Simulation summary

compound  space group  system  theory  remark  result  measured
In2AlAsSb2  I-4m2  (100)-oriented surface, film 6.6 angstroms in thickness  GGA-PBEsol  -  electron affinity χ 4.68 eV  -
Ti2Pt2InBi  I-42d  -  r²SCAN  -  V/N 20.5 Å³ per atom  -
LaSe2  P21/c  Te substituting for Se (next to 1 Se), 1 in 16  r2SCANh  -  calculated maximum bandgap in the neighbourhood of the Fermi energy 0.761 eV; calculated E_LUMO − E_HOMO 0.761 eV  LaSe2 (P21/c): band gap = 1.06 eV (film, optical transmission)
CsHIF7  P-1  (100)-oriented surface, film 10.2 angstroms in thickness  r²SCAN  -  IP 7.76 eV  -
Rh2Ga2Ge  P-3m1  (10-10)-oriented surface, film 10.7 angstroms in thickness  r²SCAN  -  average nearest-neighbor distance 2.479 Å; distance between the top and bottom atomic planes of the slab 9.381 Å; shortest interatomic distance 2.393 Å  -
A15 Mo3Si  Pm-3n  -  SCAN  doubtful: the average over energy may be far from the value at the Fermi level itself, and can even change the other way  near-Fermi-level density of states (DOS, window half-width ≈ 0.4 eV) 0.461 states/eV per atom  -
HfZrSi2O8  I-4m2  -  HSE  -  V/N 10.8 Å³ per atom  -
WSTe  P6_3mc  free-standing 2D crystal, 1-layer slab  optB88-vdW  doubtful  IP 4.33 eV  -
Ca5Se4Te  I4/m  neutral calcium vacancy (V_{Ca}) (next to 4 Se and 2 Te), 30-atom supercell, elemental reference states  GGA-PBEsol  -  defect formation enthalpy ΔH_f 6.00 eV  -
L-Mg2NF  -  (001)-oriented surface, film 10.0 angstroms in thickness  HSE12s  -  calculated electronic band gap 3.07 eV  -
HfTi3VN5  R3m  Fe substituting for V, 1 in 4  r2SCAN+rVV10  doubtful: the cells may be in different spin or electronic states, so their differences needn't come from the stated change  near-Fermi-level density of states (DOS, window half-width ≈ 0.4 eV) 0.419 states/eV per atom; net spin magnetization integrated over the cell 8.078 μ_B  -
IrAsTe  P2_1/c  -  GGA-PBEsol  -  V/N 20.3 Å³ per atom  -
Sn2ZnO3  Pmmn  -  HSE06+D3  -  calculated lowest direct band-gap energy E_dir 2.138 eV  -
CoPt3Ni3  R3m  -  GGA-PBEsol  -  near-Fermi-level density of states (DOS, window half-width ≈ 0.2 eV) 1.332 states/eV per atom; spin polarisation of the electronic states near the Fermi level -66.28 %; largest local spin magnetic moment μ_spin 1.905 μ_B  -
In2Al5P2As5  R3m  Si substituting for As (site 1 of 5), 1 in 20  MGGAC  -  calculated maximum bandgap in the neighbourhood of the Fermi energy 1.751 eV; calculated E_LUMO − E_HOMO 0.000 eV  -
PdAg3  -  slab cut parallel to the (100) plane, thickness ≈ 12 Å, indexed as {0001} in the underlying hexagonal cell  GGA-PBEsol  -  cell parameter a 4.865 Å; b-axis lattice constant 5.679 Å; average nearest-neighbor distance 2.795 Å; z_max − z_min of the atomic positions 9.303 Å  -
PdZnF6  R-3  -  WC  -  calculated electronic band gap 1.62 eV  -
MgCdHgS3  Cm  neutral Cd-on-Mg antisite (site 2 of 2), 24-atom cell, from the pure elements  PET-OMat-S (machine-learned potential)  -  defect formation enthalpy ΔH_f 1.54 eV  -
Cd4SSe2Te  Amm2  -  GGA-PBEsol  -  cell parameter a 4.320 Å; b-axis lattice constant 8.648 Å; unit-cell edge length c 12.21 Å; calculated density 5.587 g/cc; average nearest-neighbor distance 2.597 Å; average distance from Cd to its 4 nearest neighbors 2.649 Å  -
NaLiZnTe2  P3m1  -  r²SCAN  -  V/N 26.2 Å³ per atom  -
TaCoSi  F-43m  hafnium at the tantalum position (Hf_{Ta}), 1 out of 8  r2SCAN+SOC  -  substitution energy E_sub 0.36 eV  -
Sc2CoSi2  P4/mbm  neutral scandium vacancy (V_{Sc}), 30-atom supercell, elemental reference states  WC  doubtful: it includes the strain energy of another functional's geometry  defect formation enthalpy ΔH_f 3.58 eV  -
Y4PtZn2Al  R-3m  (11-20)-oriented surface, film 5.0 angstroms in thickness  r2SCAN+SOC  -  near-Fermi-level density of states (DOS, window half-width ≈ 0.2 eV) 0.970 states/eV per atom  -
Nb3Ru5B2  P4/mbm  neutral niobium-on-ruthenium antisite (Nb_{Ru}) (4-fold site), periodic cell with 40 atoms  BEEF-vdW  -  near-Fermi-level density of states (DOS, window half-width ≈ 0.4 eV) 0.390 states/eV per atom  -